Calculated properties

At the HSE06@PBE level, MgCdZn2O4 in Pm (+1.6% biaxial strain in the (001) plane, other dimensions held) shows a calculated lowest direct bandgap of 2.197 eV.
At the HSE06+D3(BJ) level, TaLiO3 in #167 shows a calculated lowest direct bandgap of 4.874 eV. Experiment gives TaLiO3 (R3c) a smallest direct gap of 4.9 eV (298 K).
At the r2SCAN level, CuKH2O2 in #5 shows a calculated lowest direct bandgap of 2.735 eV.
At the HSE06@PBE level, AgP2 in #14 (+2% biaxial strain in the (001) plane) shows a calculated lowest direct bandgap of 1.211 eV.
According to HSE06, Ge2SbBiS5 in #156 has a calculated lowest direct bandgap of 0.857 eV.
According to GLLB-SC, NbTaO5 in #107 has a calculated lowest direct bandgap of 3.352 eV.
At the HSE06@PBE level, Sn2GeSiO8 in #47 shows a calculated lowest direct bandgap of 2.898 eV.
According to LDA, HfSn2SiO8 in #35 (on the lattice of Sn2GeSiO8) has a calculated lowest direct bandgap of 2.523 eV.
According to PBEsol, Li2TaNbO6 in Fm-3m (at 10 GPa) has a calculated lowest direct bandgap of 2.041 eV.
According to GW (G₀W₀@PBE), tetragonal GeO2 (+0.5% biaxial strain in the (001) plane) has a calculated lowest direct bandgap of 3.564 eV. Measurements on unstrained GeO2 (rutile, P42/mnm) find a band gap of 4.6 eV (single crystal, spectroscopic ellipsometry).
At the HSE06@PBE level, LuLaO3 in #156 (+1.5% uniaxial strain along [11-20], other dimensions held) (remark: doubtful: the k-points may have missed a band edge, or a crossing of bands) shows a calculated lowest direct bandgap of 6.335 eV. As measured, LuLaO3 (Pnma) has an optical gap of 5.6 eV (at an unstated temperature, on a single crystal).
According to PBE, CaMnO3 in R-3 has a calculated lowest direct bandgap of 1.726 eV. When CaMnO3 (Pnma) is measured, the optical gap is 1.55 eV (at room temperature, from the onset of optical conductivity).
According to PBE0@PBE, SnGeSi4N8 in #6 (-1% biaxial strain in the (001) plane) has a calculated lowest direct bandgap of 4.876 eV.
According to r²SCAN+D3(BJ), BaCO3 in #62 has a calculated lowest direct bandgap of 4.802 eV.
According to HSE06@PBE, ZnCd2F6 in #71 (at 12 GPa) has a calculated lowest direct bandgap of 5.617 eV.
According to GW (G₀W₀@PBE), ordered Mg0.75Zn0.25O in #221 (+3.6% shear strain between [001] and [110]) has a calculated lowest direct bandgap of 5.002 eV.
At the LDA level, rock-salt PbSe in Fm-3m (remark: doubtful: the gap is so narrow that the bands may be crossed or inverted) shows a calculated lowest direct bandgap of 0.022 eV. Measurements on PbSe (Fm-3m) find a smallest direct gap of 0.29 eV (rocksalt, 300 K, direct).
At the r2SCAN level, B2NP in #12 shows a calculated lowest direct bandgap of 1.337 eV.
According to PBE0, wurtzite InN in P63mc (+1.5% biaxial strain in the (0001) plane) has a calculated lowest direct bandgap of 1.339 eV. Experiment gives unstrained InN (wurtzite, P63mc) a band gap of 0.7 eV (298 K, approximate).
At the PBEsol level, K2TaNbO6 in R3m (at 6 GPa) shows a calculated lowest direct bandgap of 1.823 eV.
According to PBE0@PBE, Ga2InN3 in #119 (+1% uniaxial strain along [001]) has a calculated lowest direct bandgap of 2.390 eV.
At the PBEsol level, Ba3Ga3Si2NbO14 in #150 (+3.6% shear strain between [1-100] and [0001]) shows a calculated lowest direct bandgap of 3.622 eV.
According to PBE0@PBE, alpha-GeSe in Pnma has a calculated lowest direct bandgap of 2.052 eV. Experimentally, it has a smallest direct gap of 1.21 eV (orthorhombic layered, 300 K, photoreflectance).
According to LDA, SrPbHf2O6 in P4/mmm has a calculated lowest direct bandgap of 3.208 eV.